{"compound": "Ag6Cd3Sb4Se9S3", "space_group": "R3", "method": "HSE06", "computed Eg [eV]": 1.25}
{"compound": "Ca2AuP", "space_group": "P21/m", "method": "HSE06", "computed Eg [eV]": 0.84}
{"compound": "Pb4Sb2Te", "space_group": "R-3m", "method": "r²SCAN", "computed Eg [eV]": 0.00}
{"compound": "Hf2IrCuSn2", "space_group": "I-42d", "method": "HSE06", "computed Eg [eV]": 0.30}
{"compound": "Sc13Ni4Ga3", "space_group": "P42/nmc", "method": "r²SCAN", "computed Eg [eV]": 0.00}
{"compound": "γ-LiBO2", "method": "HSE06", "computed Eg [eV]": 9.21, "measured": "LiBO2 (P21/c): optical gap = 7.56 eV (vacuum-UV transmission cutoff)"}
{"compound": "LiScZr4Pt4Sn5", "space_group": "R3m", "method": "r²SCAN", "computed Eg [eV]": 0.43}
{"compound": "Ba7Cl2F12", "space_group": "P-6", "method": "HSE06", "computed Eg [eV]": 7.60}
{"compound": "Cs2GeSbS4I", "space_group": "P21", "method": "HSE06", "computed Eg [eV]": 2.74}
{"compound": "GaGeAs", "space_group": "P41212", "method": "r2SCANh", "computed Eg [eV]": 1.48}
{"compound": "GeO2", "space_group": "I41/amd", "method": "HSE06", "computed Eg [eV]": 4.49, "measured": "GeO2 (rutile, P42/mnm): band gap = 4.68 eV (10 K, optical absorption)"}
{"compound": "AlNbO3", "space_group": "P-6m2", "method": "HSE06", "computed Eg [eV]": 1.89}
{"compound": "CrMoF6", "space_group": "R-3", "method": "r2SCAN+U+rVV10", "computed Eg [eV]": 3.09}
{"compound": "Nb6V4O11", "space_group": "P-3m1", "method": "r2SCAN+U", "computed Eg [eV]": 0.00}
{"compound": "InSbO4", "space_group": "I41md", "method": "HSE06", "computed Eg [eV]": 2.21}
{"compound": "Na2W2O7", "space_group": "Cmce", "method": "DD-r2SCANH with spin-orbit coupling", "computed Eg [eV]": 6.95}
{"compound": "Cu2Ta3NbO11", "space_group": "C2/c", "method": "r2SCAN+U", "computed Eg [eV]": 1.71}
{"compound": "CaPbSe2", "space_group": "R-3m", "method": "an optimally tuned hybrid with spin-orbit coupling", "computed Eg [eV]": 1.72}
{"compound": "Cu3ScS4", "space_group": "I-42m", "method": "r²SCAN", "computed Eg [eV]": 0.00}
{"compound": "Mo2SiSe2S4", "space_group": "Pc", "method": "G0W0 with spin-orbit coupling", "computed Eg [eV]": 2.00}
{"compound": "LiTlMg4Zn2O8", "space_group": "I4/mmm", "method": "HSE06", "computed Eg [eV]": 3.20}
{"compound": "Na5CuSb2", "space_group": "Pmma", "method": "HSE06+D3", "computed Eg [eV]": 0.91}
{"compound": "rock salt AgF", "space_group": "Fm-3m", "method": "HSE06", "computed Eg [eV]": 1.30, "measured": "band gap = 2.8 eV (4.8 K)"}
{"compound": "Dy3YO6", "space_group": "Ia-3", "method": "HSE06", "remark": "4f levels left out", "computed Eg [eV]": 5.56}
{"compound": "LaOS", "space_group": "Cmce", "method": "DD-r2SCANH with spin-orbit coupling", "computed Eg [eV]": 3.03, "measured": "optical gap = 2.56 eV (the onset of absorption within the sulphur pairs, at an unstated temperature, by diffuse reflectance, on a powder)"}
{"compound": "CdCN2", "space_group": "P63/mmc", "method": "HSE06", "computed Eg [eV]": 3.52}
{"compound": "X2-Y2SiO5", "method": "HSE06", "computed Eg [eV]": 6.51, "measured": "optical gap = 6.69 eV (8 K)"}
{"compound": "Y2Te3S2", "space_group": "Cmcm", "method": "r²SCAN", "computed Eg [eV]": 0.00}
{"compound": "ZrI3", "space_group": "Pmmn", "method": "HSE06", "computed Eg [eV]": 0.81}
{"compound": "BP3O6N2", "space_group": "C2", "method": "an optimally tuned hybrid", "computed Eg [eV]": 9.10}
{"compound": "K2Ba4Sn7Sb2O24", "space_group": "P-1", "method": "HSE06", "computed Eg [eV]": 3.84}
{"compound": "AuGa", "space_group": "Pnma", "method": "GGA-PBEsol", "computed Eg [eV]": 0.00, "measured": "band gap = 0 eV (B31, a metal, no gap)"}